Simulation summary

When bulk SnTe (rock salt, Fm-3m) is measured, the band gap is 0.18 eV. DFT-HSE06 predicts that the (110) surface of rock-salt SnTe (Fm-3m) (4.5 Å film) has a calculated band gap of 1.36 eV.
DFT-PBEsol predicts that Ga2Al2PNSb2 (P2, monoclinic) has a volume of 21.0 Å³/atom.
DFT-PBE gives Zr3Ta2C5 (R-3m, rhombohedral) a bulk modulus of 262 GPa.
DFT-PBE predicts that In2GaAlAs2P2 (Pmm2) has a transverse speed of sound in a polycrystal of 2.793 km/s and an elastic Debye temperature of 316.5 K.